Simulation summary

Task: estimate the HSE06 result for BaLaCuTe3 (Pnma).
Answer: calculated electronic band gap 1.4 eV

Task: estimate the HSE06 result for HgAl2S4 (I-4).
Answer: calculated electronic band gap 3.1 eV

Task: estimate the DD-RSH-CAM with spin-orbit coupling result for paraelectric BaAl2O4.
Answer: calculated electronic band gap 7.8 eV
In experiments on BaAl2O4 (P63), the optical gap is 6.5 eV (roughly, at 10 K, by ultraviolet excitation spectroscopy, on a powder).

Task: estimate the r2SCANh result for K2NiP2 (Cmcm).
Answer: calculated electronic band gap 1.5 eV

Q: What does HSE06 give for Hg8Zn3RhSe12 (P1)?
A: The calculated electronic band gap is 0.5 eV.

Q: What does r2SCAN give for LiCu2Ge (Fm-3m)?
A: The calculated electronic band gap is 0.0 eV.

Task: estimate the HSE06 result for RbAuO2 (Cmcm).
Answer: calculated electronic band gap 3.3 eV

Q: What does an optimally tuned hybrid with spin-orbit coupling give for Ag2Ta4O11 (R-3c)?
A: The calculated electronic band gap is 5.7 eV.
When Ag2Ta4O11 (R-3c) is measured, the band gap is 3.9 eV (powder).

Q: What does r2SCAN give for SrPt2InGe (P4/nmm)?
A: The calculated electronic band gap is 0.0 eV.

Task: estimate the an optimally tuned hybrid with spin-orbit coupling result for AgCd2InS4 (Pmn2_1).
Answer: calculated electronic band gap 2.3 eV

Q: What does HSE06 give for Rb3TaSe4 (Pnma)?
A: The calculated electronic band gap is 3.2 eV.

Q: What does r2SCAN give for Co5B16 (Pmma)?
A: The calculated electronic band gap is 0.0 eV.

Q: What does HSE06 give for Cs3Bi7Se12 (Cm)?
A: The calculated electronic band gap is 1.2 eV.

Task: estimate the HSE06 result for SrNb8O14 (Pbam).
Answer: calculated electronic band gap 0.9 eV

Task: estimate the r2SCAN+rVV10 result for CoSn15Te16 (P1).
Answer: calculated electronic band gap 0.0 eV

Q: What does HSE06 give for Zn3BeS4 (I-42m)?
A: The calculated electronic band gap is 4.0 eV.